Computed values

| Crystal | Space group | Case | Theory | Computed band gap [eV] | lab value |
|---|---|---|---|---|---|
| SrCaRuGa | Pm | - | HSE03 | 0.00 | - |
| (100)-oriented ordered In0.8Ga0.2As0.4Sb0.6 surface | Imm2 | 8.9 Å film | HISS | 1.39 | - |
| Mg5Pd4Ni | P4/mmm | (101) surface, 11.8 Å film | HSE | 0.00 | - |
| Cd3Zn3S2Se4 | Pm | - | MGGAC | 1.92 | - |
| HfCrAs | P-62m | - | HSE03 | 0.00 | - |
| (100)-oriented ScFeSi surface | I4/mmm | 7.7 Å film | HISS | 0.00 | - |
| (001)-oriented La2CrO6 surface | C2/c | 16.0 Å film | HISS+SOC | 3.74 | bulk La2CrO6 (C2/c): band gap = 2.39 eV (powder, diffuse reflectance absorption edge) |
| ScTeSe4 | C2/m | isolated sheet, 1 layer | rVV10 | 0.00 | - |
| V2MoS6 | C2/m | isolated sheet, 2 layers | vdW-DF2 | 0.00 | - |
| TiMnSe4 | C2/m | sheet, 2 layers | HSE | 0.00 | - |
| Zn4TeS3 | P-43m | - | optB88-vdW | 1.10 | - |
| (100)-oriented CaNiSiGe2 surface | I4mm | 8.4 Å film | LDA | 0.00 | - |